First-principles data

According to r²SCAN+rVV10, marcasite-type NiSb₂ has a volume of 20.9 Å³/atom. Experiment gives NiSb2 (Pnnm) a volume of 19.00 Å³/atom (diffraction).
According to PBE+D3(BJ), ordered In₀.₅Ga₀.₅S in R3m has a volume of 23.7 Å³/atom.
At the PET-MAD-S 1.6 (machine-learned potential) level, Sc₅Te₂VZr in Amm2 shows a volume of 22.5 Å³/atom.
At the PET-OMAD-S (machine-learned potential) level, ordered Hf₀.₂₅Ti₀.₇₅O₂ in I4̄2m shows a volume of 10.0 Å³/atom.
According to SevenNet-l3i5+D3(BJ) (machine-learned potential), AlInO₃ in R32 has a volume of 10.7 Å³/atom.
According to rev-vdW-DF2, ordered AlAs₀.₅P₀.₅ in P4̄m2 has a volume of 22.1 Å³/atom.
At the rSCAN level, BiNb₆Sb in Pm3̄ shows a volume of 19.0 Å³/atom.
At the DFT-PBEsol level, anti-NiAs-type NNb shows a volume of 10.4 Å³/atom. Measurements on NNb (P63/mmc) find a volume of 10.55 Å³/atom (diffraction).